Computed values

| crystal | symmetry | system | method | remark | result | expt. |
|---|---|---|---|---|---|---|
| Hf2TaNbTi4O16 | Imm2 | - | PBE | doubtful: it includes the strain energy of another functional's geometry | E_mix (ref. HfNbTi2O8 and HfTaTi2O8, both Cmm2) -2.861 meV/atom | - |
| Ti2HfCN2 | I4/mmm | neutral hafnium-on-titanium antisite defect, 30-atom cell, from the pure elements | PET-OMat-S (machine-learned potential) | - | E_form -0.28 eV | - |
| ordered Cd0.5Zn0.5Se | R3m | neutral cadmium-on-zinc antisite defect, under +2% of biaxial strain in the (0001) plane ({111} on the underlying cubic axes), 28-atom cell, from the pure elements | r2SCAN | doubtful: it includes the strain energy of another functional's geometry | E_form 0.04 eV | - |
| (110)-oriented WGeSi surface | I4mm | 9.2 Å film | PBEsol | doubtful | D(E) averaged from about 0.2 eV below to about 0.2 eV above EF 0.565 states/eV per atom | - |
| (110)-oriented HfSnS4 surface | Imma | 5.1 Å film | optB88-vdW | - | electron affinity χ 4.97 eV | - |
| rock-salt MnO | - | neutral native oxygen interstitial, 32-atom cell | PBE | not the ground state | D(E) averaged from about 0.4 eV below to about 0.4 eV above EF 0.558 states/eV per atom; near-EF spin polarization 31.88 %; total spin magnetic moment of the cell 71.76 μ_B; maximum local spin moment 4.324 μ_B | - |
| HfZrGeTiO8 | I-4 | - | r2SCAN+D3(BJ)-ATM | - | harmonic average of the effective mass of holes over crystal directions 1.820 m_0 | - |
| (110)-oriented Ti3Mo4 surface | C2/m | 4.2 Å film | optB88-vdW | - | work function Φ 4.52 eV | - |
| (100)-oriented MoPtNi surface | Imm2 | 4.0 Å film | PBEsol | - | γ_surf 2.75 J/m^2 | - |
| rhombohedral KNbO3 | R3m | W substituting for Nb, 25% W | AM05 | - | calculated largest eigenvalue gap in the neighborhood of the Fermi level 1.371 eV; calculated occupied-unoccupied gap 0.000 eV | - |
| BiSbTe3 | R-3m | sheet, 1 layer | LDA | - | energy of cleavage 0.41 J/m^2 | - |
| CuAu-type NaBi | - | substitutional titanium impurity at the sodium site, 1 in 16 | PBE | - | lattice parameter along the a axis 3.501 Å; unit cell dimension c 4.752 Å; ⟨dNN⟩ (dopant site, 12-fold coordination) 3.320 Å; change in average atomic volume 0.222 % | - |
| (11-20)-oriented Al2NP surface | R3m | 3.4 Å film | PBEsol | - | avg. NN distance rNN 1.927 Å; slab thickness between the outermost nuclei 2.657 Å; minimum nearest-neighbour distance 1.802 Å | - |
| MoPBr | P63mc | - | r2SCAN+D3(BJ)-ATM | - | calculated direct band gap 0.609 eV | - |
| SrAlGe | P-6m2 | neutral aluminum-on-germanium antisite defect, 24-atom cell | PBEsol | - | D(E) averaged from about 0.4 eV below to about 0.4 eV above EF 0.385 states/eV per atom | - |
| Co4NiSi10 | P-1 | - | PBEsol | - | D(E) averaged from about 0.4 eV below to about 0.4 eV above EF 0.290 states/eV per atom | - |
| Ga3Al3As5Sb | P3m1 | neutral arsenic vacancy (site 2 of 5), 48-atom cell, from the pure elements | PW91 | doubtful: it includes the strain energy of another functional's geometry | E_form 3.55 eV | - |
| WMoS4 | Pm | sheet, 1 layer | HSE06@PBE | - | calculated energy gap 2.35 eV | WMoS4 (alloy, P63/mmc): band gap = 2.2 eV (1 layer, 300 K, scanning tunnelling spectroscopy) |
| Ni2SiGe | Pmc21 | (010) surface, 17.3 Å film | r2SCAN | - | work function Φ 4.38 eV | - |
| ordered MgSn0.5Si0.5N2 | P21 | - | r2SCAN+D3(BJ)-ATM | doubtful: it includes the strain energy of another functional's geometry | ΔHf -0.95 eV per atom | - |
| CoAl | R-3m | (10-10) surface, 3.9 Å film | PBEsol | - | net spin moment 0.43 μB/atom | - |
| Na2S | Fm-3m | - | LDA | - | lattice parameter along the a axis 6.386 Å; theoretical density 1.990 g/cm^3; avg. NN distance rNN 2.765 Å; minimum nearest-neighbour distance 2.765 Å | a = 6.526 Å (antifluorite), density = 1.856 g/cm³ (C1) |
| WMoC | I-4m2 | substitutional phosphorus impurity at the carbon site (next to 2 Mo and 4 W), 1 in 10 | SevenNet-0 (machine-learned potential) | - | substitution energy 1.36 eV | - |
| Ge4H | - | sheet, with Br for the outermost H | HSE06 | - | ionization potential 5.83 eV | - |
| (11-20)-oriented Co2Ni3Cu2 surface | R3m | 3.7 Å film | PBE | - | avg. NN distance rNN 2.373 Å; slab thickness between the outermost nuclei 2.490 Å; minimum nearest-neighbour distance 2.208 Å | - |
| ordered Ga0.75Al0.25P0.5As0.5 | Cm | - | PBEsol | - | calculated direct band gap 1.212 eV | - |
| CoWP | Pnma | - | PBEsol | - | lattice parameter along the a axis 5.737 Å; b lattice parameter 3.711 Å; unit cell dimension c 6.684 Å; theoretical density 12.78 g/cm^3; avg. NN distance rNN 2.236 Å; minimum nearest-neighbour distance 2.169 Å | - |
| Sr2PdO3 | Immm | under +3.6% of biaxial strain in the (001) plane | PBE | - | calculated occupied-unoccupied gap 0.067 eV | - |
| Sr2CaF6 | P-3m1 | (11-20) surface, 7.9 Å film | PET-MAD-S 1.6+D3(BJ) (machine-learned potential) | - | γ_surf 0.74 J/m^2 | - |
| InTe | P-6m2 | two-dimensional crystal, 3 layers | HSE06@PBE | - | electron affinity χ 3.88 eV | - |
| ordered Mg0.4Zn0.6O | Cm | - | PBEsol | - | lattice parameter along the a axis 10.71 Å; b lattice parameter 3.239 Å; unit cell dimension c 7.879 Å | - |
| PdSeS | Pca21 | substitutional phosphorus impurity at the sulfur site, 12.5% P | rev-vdW-DF2 | doubtful | change in average atomic volume -4.306 % | - |